Calculated properties

## trigonal W4AgRhAl6 [P-3m1, no. 164]
r²SCAN results
theoretical density: 10.54 g/cm³
⟨dNN⟩: 2.547 Å
lattice constant a: 5.099 Å
c: 7.757 Å
average Ag-site bond length (6 nearest neighbors): 2.518 Å

## rhombohedral VZr2S3Se3 [R3, no. 146]
r2SCAN+D3(BJ) results
theoretical density: 4.697 g/cm³
⟨dNN⟩: 2.486 Å
lattice constant a: 6.240 Å
c: 17.82 Å
average V-site bond length (6 nearest neighbors): 2.482 Å

## cubic tetracyanoethylene [P-43m, no. 215]
HSE06+D3 results
theoretical density: 3.335 g/cm³
⟨dNN⟩: 1.419 Å
lattice constant a: 5.034 Å
min. NN distance for C: 1.417 Å

## cubic PbH4 [I-43m, no. 217]
HSE06+D3 results
theoretical density: 3.708 g/cm³
⟨dNN⟩: 1.749 Å
average Pb-site bond length (4 nearest neighbors): 1.749 Å

## La3V2O7 [I4/mmm]
r²SCAN results
remark: not the ground state
theoretical density: 6.722 g/cm³
⟨dNN⟩: 2.122 Å
lattice constant a: 3.911 Å
c: 20.37 Å
average V-site bond length (6 nearest neighbors): 1.994 Å

## monoclinic PdPtBi2O8 [P2/m, no. 10]
PBEsol results
theoretical density: 9.143 g/cm³
⟨dNN⟩: 2.027 Å
lattice constant a: 4.765 Å
unit-cell parameter b: 6.670 Å
c: 4.843 Å
β (conventional cell): 90.63 deg

## monoclinic Hf2CN [C2/m, no. 12]
r²SCAN results
theoretical density: 13.29 g/cm³
⟨dNN⟩: 2.271 Å
lattice constant a: 10.73 Å
unit-cell parameter b: 3.236 Å
c: 5.600 Å
β (conventional cell): 99.99 deg

## C12H12P2S2 [P-1], at 3 GPa
HSE06+D3 results
theoretical density: 1.754 g/cm³
⟨dNN⟩: 1.220 Å
average P-site bond length (2 nearest neighbors): 1.721 Å

## orthorhombic NaAu3ZrTe4 [Imm2, no. 44]
PBEsol results
theoretical density: 7.508 g/cm³
⟨dNN⟩: 2.757 Å
lattice constant a: 8.900 Å
unit-cell parameter b: 8.934 Å
c: 13.52 Å

## orthorhombic Cr3W [Immm, no. 71]
r²SCAN results
theoretical density: 11.24 g/cm³
⟨dNN⟩: 2.508 Å
lattice constant a: 2.934 Å
unit-cell parameter b: 4.157 Å
c: 8.230 Å
average Cr-site bond length (8 nearest neighbors): 2.531 Å

## hexagonal BaSn2 [P6/mmm, no. 191]
r²SCAN results
theoretical density: 5.750 g/cm³
⟨dNN⟩: 3.212 Å
lattice constant a: 5.047 Å
c: 4.907 Å
average Sn-site bond length (3 nearest neighbors): 2.914 Å

## YFeGa [P4/nmm]
PBEsol results
theoretical density: 6.484 g/cm³
⟨dNN⟩: 2.544 Å
lattice constant a: 4.183 Å
c: 6.278 Å
average Ga-site bond length (4 nearest neighbors): 2.412 Å

## monoclinic Ba2Li2HfS5 [C2/m, no. 12]
r²SCAN results
theoretical density: 4.460 g/cm³
⟨dNN⟩: 2.548 Å
lattice constant a: 13.65 Å
unit-cell parameter b: 4.002 Å
c: 9.721 Å
β (conventional cell): 118.4 deg

## tetragonal CaMgMnGa2 [P4/mmm, no. 123]
PBEsol results
theoretical density: 4.211 g/cm³
⟨dNN⟩: 2.517 Å
lattice constant a: 4.620 Å
c: 4.781 Å
average Mn-site bond length (6 nearest neighbors): 2.337 Å

## ZrCrIr6 [P4/mmm]
PBEsol results
theoretical density: 18.70 g/cm³
⟨dNN⟩: 2.662 Å
lattice constant a: 5.485 Å
c: 3.826 Å
average Zr-site bond length (12 nearest neighbors): 2.775 Å

## CSe2 [P42/mnm], at 0.5 GPa, started as P42/mnm
HSE06+D3 results
theoretical density: 2.993 g/cm³
⟨dNN⟩: 1.684 Å
min. NN distance for C: 1.684 Å

## orthorhombic Sc4SbS3 [Pmm2, no. 25]
r²SCAN results
theoretical density: 4.107 g/cm³
⟨dNN⟩: 2.663 Å
lattice constant a: 3.767 Å
unit-cell parameter b: 6.477 Å
c: 6.591 Å
average S-site bond length (6 nearest neighbors): 2.690 Å

## cubic Pt7Ir [Fm-3m, no. 225]
PBEsol results
theoretical density: 21.71 g/cm³
⟨dNN⟩: 2.762 Å
lattice constant a: 7.812 Å
average Ir-site bond length (12 nearest neighbors): 2.762 Å

## cubic Ba2PbTiO6 [Fm-3m, no. 225], under biaxial strain of +3% in the (001) plane
PBEsol results
theoretical density: 7.139 g/cm³
⟨dNN⟩: 2.181 Å
shortest O nearest-neighbour distance: 1.925 Å
longest center-to-vertex distance in the O coordination polyhedron: 2.228 Å
strain perpendicular to the (001) plane: -1.761 %

## tetragonal La3Pt2N3P2 [I4/mmm, no. 139]
r²SCAN results
theoretical density: 8.814 g/cm³
⟨dNN⟩: 2.151 Å
lattice constant a: 3.987 Å
c: 21.59 Å
average Pt-site bond length (4 nearest neighbors): 2.394 Å

## LiNbS3 [Amm2]
PBEsol results
theoretical density: 2.866 g/cm³
⟨dNN⟩: 2.286 Å
lattice constant a: 4.544 Å
unit-cell parameter b: 6.664 Å
c: 7.501 Å
average Li-site bond length (11 nearest neighbors): 3.369 Å

## orthorhombic SrCu2SiTe4 [I222, no. 23]
r²SCAN results
theoretical density: 5.266 g/cm³
⟨dNN⟩: 2.623 Å
lattice constant a: 7.025 Å
unit-cell parameter b: 7.914 Å
c: 8.543 Å
average Cu-site bond length (5 nearest neighbors): 2.830 Å

## tetragonal Sc2NiPd [P4/mmm, no. 123]
r²SCAN results
theoretical density: 6.304 g/cm³
⟨dNN⟩: 2.789 Å

## orthorhombic In8C4S2TeSe [Imm2, no. 44]
PBEsol results
theoretical density: 7.247 g/cm³
⟨dNN⟩: 2.489 Å
lattice constant a: 3.588 Å
unit-cell parameter b: 25.36 Å
c: 6.233 Å
mean first-shell distance ⟨R⟩ for the In site: 2.518 Å

## tetragonal MnGa2 [I4/mmm, no. 139]
PBEsol results
theoretical density: 8.173 g/cm³
⟨dNN⟩: 2.536 Å
lattice constant a: 3.070 Å
c: 8.379 Å
average Ga-site bond length (10 nearest neighbors): 2.636 Å

## tetragonal iron disilicide [I4/mmm, no. 139]
r²SCAN results
theoretical density: 5.181 g/cm³
⟨dNN⟩: 2.406 Å
lattice constant a: 3.149 Å
c: 7.242 Å
min. NN distance for Fe: 2.422 Å
experimental value: FeSi2 (Cmce): density = 4.74 g/cm³

## cubic LuMn4Cu3O12 [Im-3, no. 204]
r²SCAN results
theoretical density: 6.790 g/cm³
⟨dNN⟩: 1.952 Å
lattice constant a: 7.245 Å
average Mn-site bond length (6 nearest neighbors): 1.919 Å
experimental value: a = 7.241 Å (295 K, neutron or synchrotron X-ray diffraction)

## indium antimonide-I, under biaxial strain of -1.6% in the (110) plane
r²SCAN results
theoretical density: 5.689 g/cm³
⟨dNN⟩: 2.812 Å
shortest Sb nearest-neighbour distance: 2.812 Å
longest center-to-vertex distance in the Sb coordination polyhedron: 2.829 Å
strain perpendicular to the (110) plane: 1.113 %
experimental value: unstrained InSb (F-43m): density = 5.76 g/cm³ (solid at its melting point)

## In2GeS [Pmn21]
r²SCAN results
theoretical density: 4.963 g/cm³
⟨dNN⟩: 2.596 Å

## trigonal W2SnSe4Te2 [P3m1, no. 156]
r2SCAN+rVV10 results
theoretical density: 8.144 g/cm³
⟨dNN⟩: 2.794 Å
lattice constant a: 3.318 Å
c: 22.61 Å
average Sn-site bond length (6 nearest neighbors): 3.315 Å

## orthorhombic FeInPb [Ima2, no. 46]
PBEsol results
theoretical density: 10.63 g/cm³
⟨dNN⟩: 2.747 Å
lattice constant a: 5.278 Å
unit-cell parameter b: 6.697 Å
c: 6.682 Å
average In-site bond length (15 nearest neighbors): 3.231 Å

## BiCrCl6 [C2]
r2SCAN+rVV10 results
theoretical density: 3.700 g/cm³
⟨dNN⟩: 2.403 Å
lattice constant a: 6.499 Å
unit-cell parameter b: 11.31 Å
c: 6.177 Å
β (conventional cell): 110.6 deg